Formula; Symmetry; Case; Functional; Remark; Cell volume per atom [A^3/atom]; experiment
TiPtSi; F-43m; -; MACE-MPA-0 (machine-learned potential); -; 17.1; -
As1 F5; I4/m; under 0.5 GPa pressure; SevenNet-l3i5+D3(BJ) (machine-learned potential); -; 13.4; As1 F5 (P63/mmc) at ambient pressure: volume 15.42 Å³/atom (diffraction)
Mo2 S1 Se3; P3m1; biaxially strained by +1% in the (0001) plane; GFN1-xTB (tight binding); doubtful: it relaxed to a cell whose proportions differ from the given one's by over 8%; 20.0; -
Ge1 Sc2 Se1 Te3; Imm2; -; r²SCAN; -; 28.0; -